Formula	Space group	Case	Method	Theoretical bandgap energy [eV]	experiment
MgB2C2	P-3m1	-	HSE	2.9	-
ZrGe2O6	P-31m	-	r²SCAN	4.2	-
MgPtI6	P-31m	-	HSE	1.6	-
ZnSb2O6	P42/mnm	-	DD-r²SCANH with spin-orbit coupling	3.9	band gap 3.38 eV (tri-rutile, single crystal, optical absorption)
antifluorite lithium telluride	Fm-3m	-	r²SCAN	2.9	-
Bi2WO6	Pca21	-	r²SCAN	2.6	-
Nb10O23I4	Cmm2	-	r²SCAN+rVV10	1.2	-
NaLiAs2	P21/c	-	r²SCAN	0.8	-
KTaN2	P4/nmm	-	HSE	1.1	KTaN2 (Pbca): band gap 2.5 eV (powder, diffuse reflectance)
ZnGeAsP	I212121	start: r²SCAN	GW (G0W0 from r²SCAN)	1.7	-
AgBiF4	I41/amd	-	HSE	4.8	-
Na3AuSe2	R-3c	-	HSE	2.9	-
Ni3BeB4	Pmm2	-	r²SCAN	0.0	-
Cs2PoO3	P21/c	-	DD-r²SCANH with spin-orbit coupling	5.7	-
AcGaSi	P-6m2	-	r²SCAN+rVV10	0.0	-
SnGeF4	P21	-	rev-vdW-DF2	3.7	-
LiBeBN2	Cm	-	r²SCAN	3.4	-
layered perovskite K2MgF4	-	-	optB86b-vdW	6.7	-
magnesium germanium nitride (MgGeN2)	Pmc21	-	HSE	3.5	MgGeN2 (Pna21): band gap 4.28 eV (film, optical transmittance)
Li(H2S)(SH)	C2/m	-	HSE	5.0	-
NaTl4ScO4	I-4	-	HSE	2.9	-
KMo2TcTe3	P21/m	-	r²SCAN+rVV10	0.0	-
MgAgGa	Pnma	-	r²SCAN	0.0	-
Hf2W3NiSi3	Amm2	-	r²SCAN	0.0	-